Computed values

| Compound | Symmetry | System | Theory | Result | measured |
|---|---|---|---|---|---|
| In<sub>2</sub>GaTe<sub>3</sub> | P-3m1 | (0001) biaxial strain, ε = +1% | r2SCAN | a-axis length 4.364 angstrom; lattice parameter c 10.52 angstrom; crystal density 6.529 g/cc; average nearest-neighbour interatomic distance 3.057 angstrom; minimum distance from In to its nearest neighbors 3.057 angstrom; longest In bond length in the first coordination shell 3.116 angstrom | - |
| GeAsSe | C2/m | - | r2SCAN+D3(BJ) | a-axis length 11.51 angstrom; b 3.838 angstrom; lattice parameter c 6.771 angstrom; crystal density 5.041 g/cc; average nearest-neighbour interatomic distance 2.408 angstrom; mean bond length at the As site for 3-fold coordination 2.475 angstrom | GeAsSe (Pnna): density 5.03 g/cm³ (X-ray density, X-ray diffraction) |
| PbBi<sub>2</sub>ZrO<sub>6</sub> | R3 | - | HSE06 | a-axis length 6.065 angstrom; lattice parameter c 15.31 angstrom; crystal density 8.296 g/cc; average nearest-neighbour interatomic distance 2.155 angstrom | - |
| In4SiGeS2Te4 | Amm2 | at 0.5 GPa | PBEsol | a-axis length 5.890 angstrom; b 5.883 angstrom; lattice parameter c 17.54 angstrom; crystal density 6.198 g/cc; average nearest-neighbour interatomic distance 2.747 angstrom; minimum distance from Si to its nearest neighbors 2.324 angstrom | - |
| LaInSi<sub>2</sub> | P-3m1 | (11-20) biaxial strain, ε = -4.5% | r2SCAN | a-axis length 4.226 angstrom; lattice parameter c 11.25 angstrom; crystal density 5.661 g/cc; average nearest-neighbour interatomic distance 2.640 angstrom; minimum distance from Si to its nearest neighbors 2.386 angstrom; longest Si bond length in the first coordination shell 3.161 angstrom | - |
| CaC2N2Se2 | C2/c | +1.2% uniaxial strain along [010] | HSE06 | a-axis length 10.30 angstrom; b 6.624 angstrom; lattice parameter c 7.953 angstrom; crystal density 3.061 g/cc; average nearest-neighbour interatomic distance 1.543 angstrom; minimum distance from N to its nearest neighbors 1.171 angstrom | - |
| HfTaGaC | P-3m1 | - | r2SCAN | a-axis length 3.194 angstrom; lattice parameter c 13.71 angstrom; crystal density 12.10 g/cc; average nearest-neighbour interatomic distance 2.371 angstrom | - |
| Na<sub>2</sub>TiTeO<sub>6</sub> | R3 | - | HSE06 | a-axis length 5.213 angstrom; lattice parameter c 15.85 angstrom; crystal density 4.240 g/cc; average nearest-neighbour interatomic distance 1.992 angstrom; minimum distance from Ti to its nearest neighbors 1.917 angstrom; longest Ti bond length in the first coordination shell 2.024 angstrom | - |
| Ba<sub>2</sub>AgAuAs<sub>2</sub> | P-6m2 | - | r2SCAN | a-axis length 4.598 angstrom; lattice parameter c 9.072 angstrom; crystal density 7.290 g/cc; average nearest-neighbour interatomic distance 2.933 angstrom | - |
| TiWPtAl<sub>3</sub> | Amm2 | - | r2SCAN | a-axis length 4.194 angstrom; b 3.641 angstrom; lattice parameter c 11.82 angstrom; crystal density 9.342 g/cc; average nearest-neighbour interatomic distance 2.631 angstrom | - |
| AgCdI<sub>3</sub> | C2/m | - | rVV10 | a-axis length 18.55 angstrom; b 4.470 angstrom; lattice parameter c 8.741 angstrom; crystal density 5.590 g/cc; average nearest-neighbour interatomic distance 2.874 angstrom; lattice angle β of the conventional cell 99.73 degrees | - |
| CuInSe2 | P-4m2 | - | r2SCAN | a-axis length 4.124 angstrom; lattice parameter c 5.780 angstrom; crystal density 5.680 g/cc; average nearest-neighbour interatomic distance 2.473 angstrom | CuInSe2 (chalcopyrite, I-42d): density 5.77 g/cm³ |
| BaCaZnBi<sub>2</sub> | Cmc2<sub>1</sub> | - | r2SCAN | a-axis length 4.770 angstrom; b 18.60 angstrom; lattice parameter c 7.521 angstrom; crystal density 6.575 g/cc; average nearest-neighbour interatomic distance 3.063 angstrom; mean bond length at the Bi site for 2-fold coordination 2.867 angstrom | - |
| HfV2InC | P4/mmm | - | r2SCAN | a-axis length 4.066 angstrom; lattice parameter c 4.510 angstrom; crystal density 9.069 g/cc; average nearest-neighbour interatomic distance 2.246 angstrom; mean bond length at the V site for 2-fold coordination 2.033 angstrom | - |
| Zr<sub>2</sub>SeS | Imma | - | PBEsol | a-axis length 5.082 angstrom; b 5.084 angstrom; lattice parameter c 11.45 angstrom; crystal density 6.590 g/cc; average nearest-neighbour interatomic distance 2.643 angstrom | - |
| MgZn2SeTe2 | I-4m2 | - | HSE06 | a-axis length 4.301 angstrom; crystal density 4.764 g/cc; average nearest-neighbour interatomic distance 2.607 angstrom; mean bond length at the Mg site for 4-fold coordination 2.761 angstrom | - |
| SrCu<sub>2</sub>O<sub>2</sub> | I4<sub>1</sub>/amd | +1% [001] uniaxial strain | r2SCAN | a-axis length 5.432 angstrom; lattice parameter c 9.893 angstrom; crystal density 5.613 g/cc; average nearest-neighbour interatomic distance 1.964 angstrom; minimum distance from Sr to its nearest neighbors 2.473 angstrom; longest Sr bond length in the first coordination shell 2.716 angstrom | unstrained SrCu2O2 (I41/amd): a = 5.48, c = 9.82 Å, density 5.51 g/cm³ (single crystal, direct density measurement) |
| WOBr<sub>2</sub>I<sub>2</sub> | C2/m | - | r2SCAN+rVV10 | a-axis length 13.22 angstrom; b 3.773 angstrom; lattice parameter c 9.173 angstrom; crystal density 5.999 g/cc; average nearest-neighbour interatomic distance 2.349 angstrom; lattice angle β of the conventional cell 132.1 degrees | - |
| Hf<sub>3</sub>SSe<sub>2</sub>Te<sub>3</sub> | P3m1 | (0001) biaxial strain, ε = -4.5% | r2SCAN+D3(BJ) | a-axis length 3.657 angstrom; lattice parameter c 19.82 angstrom; crystal density 8.019 g/cc; average nearest-neighbour interatomic distance 2.700 angstrom; minimum distance from Te to its nearest neighbors 2.828 angstrom; longest Te bond length in the first coordination shell 2.860 angstrom | - |
| NaAgC2 | P4/mmm | - | r2SCAN | a-axis length 3.719 angstrom; lattice parameter c 5.311 angstrom; crystal density 3.501 g/cc; average nearest-neighbour interatomic distance 1.804 angstrom; mean bond length at the Ag site for 2-fold coordination 2.036 angstrom | - |
| MgCu<sub>2</sub>SiSSe<sub>3</sub> | Cm | - | r2SCAN | a-axis length 7.922 angstrom; b 7.937 angstrom; lattice parameter c 6.629 angstrom; crystal density 4.426 g/cc; average nearest-neighbour interatomic distance 2.279 angstrom; lattice angle β of the conventional cell 126.2 degrees | - |
| Ca<sub>2</sub>CoO<sub>3</sub> | Immm | - | r2SCAN | a-axis length 3.289 angstrom; b 3.660 angstrom; lattice parameter c 12.18 angstrom; crystal density 4.238 g/cc; average nearest-neighbour interatomic distance 2.028 angstrom | - |
| MoRuRhPt | Pmmm | - | r2SCAN | a-axis length 3.776 angstrom; b 3.841 angstrom; lattice parameter c 3.959 angstrom; crystal density 14.31 g/cc; average nearest-neighbour interatomic distance 2.693 angstrom | - |
| Sr<sub>2</sub>Ca<sub>2</sub>SbBiO | I4mm | -1% [001] uniaxial strain | r2SCAN | a-axis length 4.820 angstrom; lattice parameter c 16.91 angstrom; crystal density 5.088 g/cc; average nearest-neighbour interatomic distance 2.774 angstrom; minimum distance from Sb to its nearest neighbors 3.287 angstrom; longest Sb bond length in the first coordination shell 3.445 angstrom | - |
| Si<sub>7</sub>C | P-4m2 | at 15 GPa | r2SCAN | a-axis length 3.516 angstrom; lattice parameter c 10.08 angstrom; crystal density 2.781 g/cc; average nearest-neighbour interatomic distance 2.135 angstrom; minimum distance from C to its nearest neighbors 1.985 angstrom; longest C bond length in the first coordination shell 1.985 angstrom | - |
| WRh<sub>2</sub>Al | P4/mmm | - | r2SCAN | a-axis length 2.822 angstrom; lattice parameter c 6.976 angstrom; crystal density 12.45 g/cc; average nearest-neighbour interatomic distance 2.607 angstrom | - |
| Zn<sub>5</sub>Cu<sub>4</sub> | I4/mmm | at 16 GPa | r2SCAN | a-axis length 7.784 angstrom; lattice parameter c 3.398 angstrom; crystal density 9.373 g/cc; average nearest-neighbour interatomic distance 2.485 angstrom; minimum distance from Cu to its nearest neighbors 2.483 angstrom; longest Cu bond length in the first coordination shell 2.598 angstrom | - |
| Sr2TiAlO6 | Fm-3m, #225 | - | r2SCAN | a-axis length 7.703 angstrom; crystal density 5.030 g/cc; average nearest-neighbour interatomic distance 2.070 angstrom | - |
| Ag3Cu | I4/mmm | - | r2SCAN | a-axis length 3.987 angstrom; lattice parameter c 7.997 angstrom; crystal density 10.12 g/cc; average nearest-neighbour interatomic distance 2.819 angstrom | - |
| SrPdTe | P-6m2 | - | PBEsol | a-axis length 4.573 angstrom; lattice parameter c 4.286 angstrom; crystal density 6.882 g/cc; average nearest-neighbour interatomic distance 2.894 angstrom | - |
| AgZnPO<sub>4</sub> (silver zinc phosphate) | I-4 | - | r2SCAN | a-axis length 5.141 angstrom; lattice parameter c 7.513 angstrom; crystal density 4.487 g/cc; average nearest-neighbour interatomic distance 1.720 angstrom; minimum distance from Zn to its nearest neighbors 1.945 angstrom; longest Zn bond length in the first coordination shell 1.945 angstrom | - |
| Li<sub>2</sub>MgZnSb<sub>2</sub> | P-4m2 | - | r2SCAN | a-axis length 4.590 angstrom; lattice parameter c 6.497 angstrom; crystal density 4.211 g/cc; average nearest-neighbour interatomic distance 2.799 angstrom | - |